DFT results

| crystal | symmetry | system | method | remark | result | observed |
|---|---|---|---|---|---|---|
| scheelite-type barium molybdate | I41/a, No. 88 | - | HSE06 | - | theoretical band gap 5.50 eV | optical gap = 4.3 eV (scheelite, powder, solid-state synthesis at 900 C, crystallite size 154 nm, UV-Vis absorption) |
| ordered Ga0.75Al0.25P | I-42m, No. 121 | - | HSE06 | - | complexity factor of the holes in HSE06 2.3; hole mass in HSE06, in the lightest direction 0.55 mₑ; hole mass in HSE06, in the heaviest direction 0.57 mₑ; least vertical distance from the holes' band to the next, near its edge, in HSE06 0.00 eV; assured complexity factor of the holes in HSE06 2.3; assured density-of-states mass of the holes in HSE06 0.96 mₑ | - |
| L12 Ga3Sc | Pm-3m, No. 221 | - | r²SCAN | - | density 6.24 g/cm³; energy above competing phases -45 meV/atom; cohesive energy 3.65 eV/atom; states at Fermi level 0.43 per eV per atom | - |
| Nd2PbSi2S8 | Cc, No. 9 | - | r²SCAN | - | volume 24.2 Å³ per atom | - |
| MgZn4Se5 | P3m1 | - | a fit to the RPA's screening (on r²SCAN's bands) | - | inverse range of the screening 1.20 Å⁻¹ | - |
| ZnCu2SiTe2S2 | C2, No. 5 | - | r²SCAN+rVV10 | - | theoretical band gap 1.14 eV | - |
| ordered Hf0.75Zr0.25N | R-3m, No. 166 | (01-15) surface plane | r²SCAN | - | surface energy 1.91 J/m² | - |
| Tl4Si5O12 | C2/c | - | r²SCAN | - | theoretical band gap 3.58 eV | - |
| AuSb2As | P4mm, No. 99 | - | r²SCAN | - | magnetic moment 0.00 μB per atom | - |
| BaBe2Si2O7 | Pmn21 | (010) surface | band alignment in G0W0 (on r²SCAN's bands) | about 0.6 eV less on a face of like energy | ionisation energy by G0W0 at the most stable face 8.83 eV; electron affinity by G0W0 at the most stable face -0.37 eV | - |
| V7Sc8FeO32 | P1, No. 1 | - | r²SCAN | - | formation energy -2.99 eV per atom | - |
| sudburyite (palladium antimonide) | - | - | r²SCAN | - | volume 20.7 Å³ per atom | volume = 20.10 Å³/atom (diffraction) |